First-principles data

Calculations on antiperovskite Sc3AlC (space group Pm-3m) with PBE yield an E_form of -0.62 eV atom⁻¹.
Calculations on Mg3Cd2O5 (space group I4/mmm) with TPSS (remark: doubtful: it includes the strain energy of another functional's geometry) yield an E_form of -1.99 eV atom⁻¹.
Calculations on In2GaNAs2 (space group P3m1) with PET-OMat-S (machine-learned potential) yield an E_form of -0.06 eV atom⁻¹.
With MACE-MPA-0 (machine-learned potential), we obtain for Sn₄S₇Te (space group R3m) an E_form of -0.33 eV atom⁻¹.
Calculations on La₅Pb₃ (space group P6₃/mcm) with r2SCAN yield an E_form of -0.76 eV atom⁻¹. Experiment gives it a formation enthalpy of -577 kJ/mol (300 K, direct isoperibol calorimetry).
With PBE, we obtain for Pr₄Fe₃B₆ (space group R3̄m) an E_form of -0.27 eV atom⁻¹.
With PET-MAD-S 1.6 (machine-learned potential), we obtain for Al₄PAs₂Sb (space group Pmm2) an E_form of -0.52 eV atom⁻¹.
With PBE, we obtain for ErNbInC (space group P6₃mc) an E_form of -0.44 eV atom⁻¹.
Calculations on MoTa2 (space group P-3m1) with PET-OMat-S (machine-learned potential) yield an E_form of -0.10 eV atom⁻¹.
Calculations on Hf₃ZrN₄ (space group Imm2) with rVV10 (remark: doubtful: it includes the strain energy of another functional's geometry) yield an E_form of -1.74 eV atom⁻¹.
Calculations on Hf₂Ti₅N₇ (space group C2/m) (C2/m-ordered, unlike-pair fraction 52%) with PET-OMat-S (machine-learned potential) yield an E_form of -1.78 eV atom⁻¹.
With r2SCAN, we obtain for cubic SrRuO3 (space group Pm-3m) an E_form of -2.06 eV atom⁻¹.
With r2SCAN, we obtain for CoAu₂Cu (space group C2/m) (remark: doubtful: it includes the strain energy of another functional's geometry) an E_form of 0.21 eV atom⁻¹.
Calculations on InGa3Te4 (space group P3m1) with PBE+D4 yield an E_form of -0.27 eV atom⁻¹.
Calculations on PtGe₄ (space group Ccce) with r2SCAN yield an E_form of -0.05 eV atom⁻¹.
Calculations on MnAl2O4F (space group P32) with PBE+U yield an E_form of -2.81 eV atom⁻¹.
With PBEsol, we obtain for PbGe₃Se₄ (space group Pm) (remark: doubtful: it includes the strain energy of another functional's geometry) an E_form of -0.28 eV atom⁻¹.
Calculations on K₁₀N₃Cl (space group P6̄m2) with revPBE+D3(BJ) (remark: doubtful: it includes the strain energy of another functional's geometry) yield an E_form of 0.14 eV atom⁻¹.
Calculations on AsSb₃ (space group Cm) with PET-OMat-S (machine-learned potential) (remark: doubtful: it includes the strain energy of another functional's geometry) yield an E_form of 0.06 eV atom⁻¹.
Calculations on Ba₃Hf₃Al₂C₂ (space group P4̄m2) with SevenNet-l3i5 (machine-learned potential) (remark: doubtful: it relaxed to a cell whose proportions differ from the given one's by over 8%) yield an E_form of 0.26 eV atom⁻¹.
With PET-OMAD-S (machine-learned potential), we obtain for Mg₂GaVP₄ (space group I4̄) an E_form of -0.28 eV atom⁻¹.
Calculations on K₄ZnP₂ (space group C222₁) with r2SCAN yield an E_form of -0.51 eV atom⁻¹.
With SCAN, we obtain for Zn₈S₅Se₃ (space group P3m1) (remark: doubtful: it includes the strain energy of another functional's geometry) an E_form of -0.89 eV atom⁻¹.
With PBEsol, we obtain for Cd₄ZnSe₂Te₃ (space group Imm2) an E_form of -0.44 eV atom⁻¹.